Computed values

lithium strontium cobalt oxide (LiSr2Co3O6) [Fmmm] by PBE+U => V/N 12.6 Å³ per atom
hafnium titanium sulfide (Hf2TiS6), two-dimensional structure, under an in-plane biaxial strain of +1% by HSE06 hybrid DFT => E_vac − E_VBM 6.73 eV
tantalum nitride (TaN) [P6_3/mmc] by GGA-PBEsol => V/N 10.6 Å³ per atom [expt.: volume = 9.89 Å³/atom (diffraction)]
HfSnSi2O8 [I-4m2], -1% biaxial strain in the (001) plane by r2SCAN meta-GGA => calculated Eg (direct) 3.711 eV
K2NiF4-type Sr2ZrO4, uniaxial strain ∥ [001]: -1.6% by WC => V/N 15.2 Å³ per atom
GeSi5N8 [Pm], -2% uniaxial strain along [100] by GFN1-xTB (tight binding) => electron effective mass m* 0.83 m_0
SnGe4SeTe4 [Cm] by DFT-LDA => V/N 26.1 Å³ per atom
barium manganese antimonide (BaMnSb2) [I4/mmm], uniaxial strain ∥ [110]: +0.5% by GGA-PBEsol => a-axis length 4.394 Å, cell length c 24.05 Å, D_calc 6.232 g/cm3, nearest-neighbor distance averaged over all atoms 3.001 Å, shortest center-to-vertex distance in the Ba coordination polyhedron 3.534 Å, maximum first-shell Ba–neighbour separation r_max 3.918 Å [expt.: unstrained BaMnSb2 (D023, I4/mmm): a = 4.53, c = 24.34 Å]
Hf2Ta3NbC6 [Pm], -2% biaxial strain in the (001) plane by GGA-PBEsol => calculated band gap 0.00 eV
Ga4TeSe3 [P3m1] by PBE+D3(BJ) => electron effective mass m* 0.08 m_0
Au4MnO4 [I-42m], -1.5% uniaxial strain along [001] by GGA-PBE => magnetic moment per atom 0.08 μB per atom
spinel ZnIn2O4 by DFT-LDA => formation enthalpy -1.85 eV per atom
lithium titanium molybdenum oxide (Li2TiMoO6) [R3], under biaxial strain of +1.5% in the (11-20) plane by GGA-PBE (remark: doubtful) => electron effective mass m* 1.78 m_0
SbAs7 [Pm], under biaxial strain of +1% in the (100) plane by PBE+D3 => calculated band gap 0.00 eV
lead hafnium titanium oxide (Pb2HfTiO6) [Amm2] by r2SCAN meta-GGA => calculated Eg (direct) 2.679 eV
rutile SnO2 [P4_2/mnm] by WC (remark: doubtful: it includes the strain energy of another functional's geometry) => energy per atom referenced to the Fddd structure -471.3 meV atom⁻¹
VNbO4 [I-4m2], spins alternating (101) planes by GGA-PBEsol => V/N 11.8 Å³ per atom
Ni2Ti2N3F3 [R3], under biaxial strain of -2% in the (0001) plane by GGA-PBE (remark: doubtful: the gap is so narrow that the bands may be inverted) => electron effective mass m* 1.87 m_0
ZrCl4 [P2/c] by r2SCAN+D3(BJ) => D_calc 2.837 g/cm3, a-axis length 6.312 Å, lattice parameter b 7.351 Å, cell length c 6.220 Å, conventional unit cell angle β 109.1 degrees, avg. NN distance at the Zr site (6 neighbors) 2.498 Å [expt.: density = 2.803 g/cm³ (monoclinic, 288 K), a = 6.361, b = 7.407, c = 6.256 Å (X-ray diffraction, on the paper's own axes)]
magnesium tin oxide (MgSnO3) [R-3], R-3 ordered phase, 62% dissimilar pairs by r2SCAN meta-GGA (remark: doubtful: it includes the strain energy of another functional's geometry) => formation enthalpy -2.27 eV per atom
GaSbSTe2, two-dimensional structure by GGA-PBE => calculated band gap 0.27 eV
zinc-blende AlP [F-43m], -1.6% biaxial strain in the (001) plane by r2SCAN meta-GGA => calculated Eg (direct) 4.003 eV [expt.: unstrained AlP (zincblende, F-43m): smallest direct gap = 3.63 eV (at zone centre, extrapolated to 0 K)]
MgCdZn2O4 [C2], Amm2 order by r2SCAN meta-GGA => a-axis length 7.856 Å, lattice parameter b 8.271 Å, cell length c 3.321 Å, D_calc 5.101 g/cm3, nearest-neighbor distance averaged over all atoms 1.990 Å
indium gallium nitride (InGa5N6) [P31m], under biaxial strain of -1% in the (10-10) plane by GGA-PBEsol => electron effective mass m* 0.15 m_0